YScAlN3 (space group P3m1), (0001)-plane biaxial strain: -3% by HSEsol -> calculated min. direct gap 2.374 eV
NaLi2Bi (space group Fm-3m), on the lattice of NaLi2Sb by DFT (PBEsol) -> calculated min. direct gap 0.823 eV
MgZnO2 (space group P-6m2), +2% uniaxial strain parallel to [1-100] by HSE06@PBE -> calculated min. direct gap 3.786 eV; vs experimental value: MgZnO2 (alloy, P63mc): band gap 4.5 eV (film)
rock-salt sodium bromide (space group Fm-3m), (111)-plane biaxial strain: +3%, cell clamped out of plane by WC -> calculated min. direct gap 3.820 eV; vs experimental value: unstrained NaBr (NaCl structure, Fm-3m): band gap 7.5 eV
rhombohedral perovskite potassium niobate by HSE06@PBE -> calculated min. direct gap 4.828 eV
fluorite-type strontium chloride (space group Fm-3m) by RPBE -> calculated min. direct gap 5.666 eV; vs experimental value: band gap 7.5 eV (Cl K and L2)
zinc-blende gallium phosphide, under 2 GPa by HSE06@PBE -> calculated min. direct gap 3.001 eV; vs experimental value: GaP (zincblende, F-43m) at ambient pressure: smallest direct gap 2.8 eV (0 K)
β-lithium antimonide, +3.6% [001]/[110] shear strain by DFT (PBEsol) -> calculated min. direct gap 2.227 eV; vs experimental value: Li3Sb (Fm-3m): smallest direct gap 3.1 eV (film, optical)